DFT results

Formula  Space group  Case  Functional  Remark  Result  lab value
TaWS₄  P6̄m2  -  DFT-PBE  -  mean density of states in a window of roughly ±0.4 eV centred on EF 0.332 states/eV per atom  -
Zn₈Se₃STe₄  I4̄m2  -  Stillinger-Weber (force field)  -  polycrystalline shear wave velocity 2.457 km s⁻¹; θD from the mean sound velocity 279.2 K  -
rock-salt RbBr  Fm-3m  (110) surface, 12.4 Å film  r²SCAN+D4  -  valence band maximum below the vacuum level 5.67 eV  -
HfZrCN  R3m  (11-20) surface, 9.8 Å film  RPBE  -  work function Φ 3.00 eV  -
Ag₅HgSn₂  Pm  -  DFT (r2SCAN)  -  a 5.425 Å; b 4.770 Å; lattice constant c 6.093 Å; angle β between the conventional lattice vectors a and c 90.19 deg  -
Mn₂AlSb  P2₁  -  DFT-PBE  -  mean atomic volume 15.2 A^3/atom  -
zinc germanate (Zn₂GeO₄)  I4̄2d  neutral V_Zn, periodic cell with 28 atoms  DFT-PBE  -  net μ_spin per cell 2 μ_B; maximum local spin moment 0.155 μ_B  -
In₃PAs₂(1 1 0) slab  C222₁  t_film = 5.7 Å  DFT-PBEsol  -  EA 3.56 eV  -
SnSi3  P2/m  (100) surface, 22.8 Å film, hydrogen-capped  DFT (LDA)  -  EA 4.20 eV  -
WSSe  R3m  freestanding sheet, layer count 2  DFT-PBEsol  -  theoretical minimum direct band gap 1.214 eV  WSSe (alloy, P63/mmc): optical gap 1.77 eV (1 layer, micro-photoluminescence peak)
cadmium (Cd)  -  slab cut parallel to the (001) plane, ≈11 Å thick, Cd → Ag substitution at the outermost Cd sites  DFT-PBE  -  mean density of states in a window of roughly ±0.2 eV centred on EF 0.288 states/eV per atom  -
CdZnCl₄  C2/m  freestanding sheet, layer count 3  RPBE+D3  -  EA 3.70 eV  -
tetragonal LaOBiS₂  -  -  PBE+D3(BJ)  -  theoretical minimum direct band gap 0.894 eV  band gap 1.0 eV (tetragonal layered, CeOBiS2 type, powder, diffuse reflectance)
In₂GaPAs₂  Imm2  -  MACE-MPA-0 (machine-learned potential)  -  ΔEf -0.27 eV/atom  -
HfPtSi₂  Pmn2₁  -  DFT-PBEsol  -  mean density of states in a window of roughly ±0.2 eV centred on EF 0.302 states/eV per atom  -
TiAlC₂  R3̄m  neutral Al_Ti, periodic cell with 28 atoms  DFT-PBE  -  average displacement of first-nearest-neighbor atoms away from the defect site 0.005 Å; largest displacement magnitude among host-lattice atoms 0.023 Å  -
Ti₂SiGe  C2/m  Sb_Si, site fraction 1/7  DFT (LDA)  doubtful: it includes the strain energy of another functional's geometry  substitution energy E_sub 0.56 eV  -
ZrMoSe2Te2  Pm  neutral Se vacancy (site 2 of 2), 24-atom cell  r²SCAN+rVV10  -  average displacement of first-nearest-neighbor atoms away from the defect site -0.101 Å; largest displacement magnitude among host-lattice atoms 0.412 Å  -
ScTaO4  I41md  (110) surface, 9.5 Å film  DFT-PBE  -  EA 4.00 eV  -
Cd3ZnSe4  Cm  -  PBEsol+D3(BJ)  doubtful: it includes the strain energy of another functional's geometry  ΔEf -0.46 eV/atom  -
Co₈As₃P  Pm  -  PET-OMat-S (machine-learned potential)  -  B0 165 GPa  -
Sc₂InAlN₄(112̄0) slab  P3m1  t_film = 6.9 Å  DFT-PBE  -  EA 2.92 eV  -
Cr3Si-type triniobium aluminide  -  neutral Nb_Al, periodic cell with 32 atoms  DFT-PBEsol  -  mean density of states in a window of roughly ±0.4 eV centred on EF 1.124 states/eV per atom  -
HfSnO4  P2/c  (001) surface, 5.3 Å film  PBE+rVV10L  -  EA 3.97 eV  -
Sn2GeSi  P3m1  neutral Si-on-Ge antisite, 36-atom cell  DFT-PBE  -  mean density of states in a window of roughly ±0.4 eV centred on EF 0.265 states/eV per atom  -
W₂Se₃S  Cm  freestanding sheet, layer count 2  PBE+D3(BJ)  -  theoretical minimum direct band gap 1.305 eV  -
HfZrAl  Ima2  neutral Hf_Zr, 24-atom supercell, referenced to the pure elements  PET-OMat-S (machine-learned potential)  -  energy of formation 0.07 eV  -
anatase titanium dioxide(1 1 0) slab  -  t_film = 9.3 Å  r²SCAN+rVV10  -  valence band maximum below the vacuum level 6.99 eV  TiO2 (anatase, I41/amd): ionisation energy 7.3 eV (valence band maximum relative to vacuum)
Mo3S4SeTe  Cm  sheet, 1 layer  optB86b-vdW  doubtful  valence band maximum below the vacuum level 5.50 eV  -
NiCuAl₂(1 1 0) slab  P4/mmm  t_film = 8.3 Å  DFT (LDA)  -  work function Φ 4.85 eV  -
NbMoCo₆  P6̄m2  -  DFT-PBEsol  -  mean density of states in a window of roughly ±0.4 eV centred on EF 0.957 states/eV per atom  -
MnNi2TiO6  R3  Pb substituting for Ni (site 1 of 2), 1 in 8  DFT-PBEsol  -  a 4.984 Å; lattice constant c 13.70 Å; average of the 6 shortest interatomic distances from the doping site 2.323 Å; per-atom volume change ΔV/V0 4.639 %  -